DFT results

DFT (PBE) gives a two-dimensional structure of In₃GaTe₂Se₂ a calculated minimum direct energy gap of 1.318 eV.

As measured, ZnS (zinc blende, F-43m) has a band gap of 3.7 eV. HSE06@PBE gives zinc sulfide (ZnS) (P6₃mc) (P63mc starting geometry (form 1)) a calculated minimum direct energy gap of 3.319 eV.

AM05 predicts that β-silver orthovanadate has a calculated minimum direct energy gap of 0.721 eV.

HSE06 hybrid DFT gives a two-dimensional structure of BaSiCS (fixed PbSiCS cell) a calculated minimum direct energy gap of 0.454 eV.

rev-vdW-DF2 gives double perovskite Cs2InBiBr6 (Fm-3m) a calculated minimum direct energy gap of 0.438 eV.

HSEsol gives HfTiO4 (I-4m2) (+1.5% shear strain between [110] and [001]) (remark: doubtful: the cells may differ in a second way, such as a distortion that only some of them made, so their differences needn't come from the stated change) a calculated minimum direct energy gap of 4.318 eV.

HSE03 predicts that Cd₂SSe (Amm2) has a calculated minimum direct energy gap of 1.387 eV.

HSE06@PBE gives InGaPAs (Cm) a calculated minimum direct energy gap of 0.778 eV.

Experimentally, SbNbO4 (Pna21) has a band gap of 3.1 eV (powder). HSE03 predicts that SbNbO₄ (Cmmm) has a calculated minimum direct energy gap of 1.028 eV.

HSE06 hybrid DFT gives Al₂SbAs (P3m1) (fixed Ga₂SbAs cell) a calculated minimum direct energy gap of 0.944 eV.

In the lab, SrHfO3 (Pnma) shows a band gap of 6.1 eV (film, spectroscopic ellipsometry). DFT (PBE) predicts that SrHfO3 (Pnma) has a calculated minimum direct energy gap of 4.223 eV.

r²SCANh gives lanthanum indate (LaInO₃) (R-3c) (uniaxial strain ε = +2% along [0001]) a calculated minimum direct energy gap of 4.480 eV.

SCAN gives cubic cesium lead bromide (Pm-3m) a calculated minimum direct energy gap of 1.868 eV.

DFT (PBE) predicts that zinc carbonate (ZnCO₃) (R-3c) (fixed MnCO₃ cell) has a calculated minimum direct energy gap of 4.087 eV.

PBE0 predicts that Y2ScInN4 (I-4m2) has a calculated minimum direct energy gap of 2.570 eV.

Measurements on CuGaO2 (Pna21) find a band gap of 1.47 eV (powder, diffuse reflectance absorption edge). HSEsol predicts that 2H delafossite copper gallium oxide has a calculated minimum direct energy gap of 3.461 eV.